DFT results

Calculations on KCoAsO4 in P63, No. 173 with r2SCAN+U yield a largest atomic moment of 2.50 μB, a magnetisation of 0.00 T and a lead of parallel spins over the best other order of -2 meV per magnetic atom. As measured, KCoAsO4 (R-3) has a saturation moment per atom of 0.3143 μB (powder, in a saturating field, 2 K, SQUID magnetisation).

With r2SCAN meta-GGA, we obtain for Li2AlO2F in P-3m1, No. 164 a formation energy of -3.04 eV/atom.

Calculations on CoGeS3 in P42/mcm, No. 132 with r2SCAN meta-GGA yield a largest atomic moment of 2.18 μB, a magnetisation of 0.00 T and a lead of parallel spins over the best other order of -143 meV per magnetic atom.

Calculations on V(OH)Br in I41md with r2SCAN+U yield a calculated band gap of 2.53 eV.